First-principles data

formula & symmetry & case & measured & theory & remark & result \\
\hline
orthorhombic CsAuSe & Cmcm & (001) in-plane biaxial strain of +2.25% & - & MACE-MPA-0 (machine-learned potential) & without LO-TO splitting & highest zone-center phonon frequency 223 cm-1 \\
tetragonal ordered Ba$_{0.5}$Sr$_{0.5}$TiO$_3$ & P4/mmm & - & - & r2SCAN & doubtful: it includes the strain energy of another functional's geometry & formation energy -3.45 eV/atom \\
monoclinic MnZnSe$_2$ & C2/m & (001) in-plane biaxial strain of -2% & - & PET-OMat-S (machine-learned potential) & - & energy relative to the unstrained cell 6.167 meV/atom; mean in-plane stress, positive in tension -2.502 GPa \\
Sn2GeSi & P3m1 & - & - & PBEsol & - & density of states within about 0.2 eV of the Fermi level 0.145 states/eV per atom \\
CrFeB8 & C2/m & - & - & PBE & - & lattice constant a 7.111 Å; lattice constant b 2.951 Å; lattice constant c 7.092 Å; density 4.385 g/cm³; mean distance to the nearest neighbour 1.781 Å; β of the conventional cell 98.43 ° \\
rhombohedral ordered Mg$_{0.2}$Zn$_{0.8}$S & R3m & - & - & MACE-MPA-0+D3(BJ) (machine-learned potential) & - & elastic constant C44 20.66 GPa \\
Mg5Se2Te3 & R3m & - & - & PET-OMAD-S (machine-learned potential) & - & elastic constant C44 8.89 GPa; Poisson's ratio (Hill average) 0.372; longitudinal speed of sound in a polycrystal 3.777 km/s; transverse speed of sound in a polycrystal 1.703 km/s; elastic Debye temperature 183.4 K \\
hexagonal GdCl$_3$ & P6$_3$/m & under uniaxial strain of -1% in the [0001] direction & unstrained GdCl3 (P63/m): volume = 24.09 Å³/atom (diffraction) & PBEsol & - & volume 23.5 Å³/atom \\